{"compound": "ZrAuGa", "space_group": "F-43m", "method": "DFT-HSE06", "bulk modulus B [GPa]": 129}
{"compound": "monoclinic OsNaOCl4", "space_group": "C2/m, monoclinic", "system": "2D slab, 1 ML", "method": "rev-vdW-DF2", "DOS within ~0.2 eV of EF [states/eV per atom]": 0.759}
{"compound": "chalcopyrite AlLiTe2", "method": "DFT-PBEsol", "hole effective mass (harmonic mean over directions) [m₀]": 0.413, "ω_max(Γ) of the simulation cell [cm⁻¹]": 336.0}
{"compound": "Sr4Pd5Zn3", "space_group": "P-6m2", "system": "neutral Zn vacancy (site 1 of 2), 36-atom cell, from the pure elements", "method": "DFT-HSE06", "remark": "doubtful: it includes the strain energy of another functional's geometry", "E_f [eV]": 0.90}
{"compound": "BaCaBiBr", "space_group": "R-3m", "system": "neutral Ca-on-Bi antisite, 32-atom cell", "method": "WC", "remark": "doubtful: a missing or small moment may come from starting with too little spin, or none", "computed widest gap in the density of states around EF [eV]": 0.884, "computed HOMO-LUMO gap [eV]": 0.000}
{"compound": "tetragonal Al2AgCo", "space_group": "I-4m2, tetragonal", "system": "(1 0 0)-oriented surface, 7.3 Å thick film", "method": "r2SCAN+rVV10", "surface energy per unit area [J/m2]": 1.87}
{"compound": "Mg4La2NiAu", "space_group": "Amm2", "system": "neutral Mg vacancy (next to 1 Au, 5 La, 4 Mg and 2 Ni), 32-atom cell", "method": "DFT-PBEsol", "DOS within ~0.4 eV of EF [states/eV per atom]": 0.669}
{"compound": "AgCuTl2Cl6", "space_group": "I4/mmm", "system": "neutral Tl-on-Cl antisite (site 1 of 2), 30-atom cell, from the pure elements", "method": "PET-MAD-S 1.6 (machine-learned potential)", "remark": "doubtful: the cell's symmetry or starting geometry may have kept it from a lower structure", "E_f [eV]": -0.01}
{"compound": "tetragonal IrSc2O6", "space_group": "P42/mnm, tetragonal", "method": "DFT-r2SCAN", "cell parameter a [Å]": 4.719, "c-axis lattice parameter [Å]": 9.419, "calculated density [g/cc]": 5.987, "average nearest-neighbour interatomic distance [Å]": 1.949, "shortest interatomic distance d_min [Å]": 1.887}
{"compound": "1T-TiS2", "space_group": "P-3m1, trigonal", "system": "Nb-on-Ti substitution (Nb_{Ti}), 1 out of 9", "method": "r2SCAN+D3(BJ)", "substitutional energy [eV]": 1.04}
{"compound": "orthorhombic Ga3NPAs", "space_group": "Imm2, orthorhombic", "system": "(0 1 0)-oriented surface, 3.7 Å thick film", "method": "HSEsol", "remark": "doubtful: it includes the strain energy of another functional's geometry", "surface energy per unit area [J/m2]": 0.59}
{"compound": "tetragonal Al2Cu2PtIrTi2", "space_group": "P-4m2, tetragonal", "system": "neutral Pt vacancy (V_{Pt}), simulation box of 32 atoms", "method": "DFT-PBEsol", "DOS within ~0.4 eV of EF [states/eV per atom]": 0.596}
{"compound": "monoclinic HgAgRbTe2", "space_group": "C2/m, monoclinic", "system": "(1 0 0)-oriented surface, 20.6 Å thick film", "method": "DFT-r2SCAN", "computed band gap [eV]": 0.64}
{"compound": "orthorhombic InAuHf", "space_group": "Cmcm, orthorhombic", "system": "(0 0 1)-oriented surface, 8.4 Å thick film", "method": "DFT-PBEsol", "DOS within ~0.2 eV of EF [states/eV per atom]": 0.592}
{"compound": "tetragonal In4Ag3Ba", "space_group": "P4/mmm, tetragonal", "method": "DFT-r2SCAN", "DOS within ~0.4 eV of EF [states/eV per atom]": 0.423}
{"compound": "tetragonal Ga3CuEu", "space_group": "I4mm, tetragonal", "method": "PET-OMat-S (machine-learned potential)", "remark": "not the ground state", "average volume per atom [Å^3/atom]": 19.3, "measured": "volume = 19.39 Å³/atom (293 K, diffraction)"}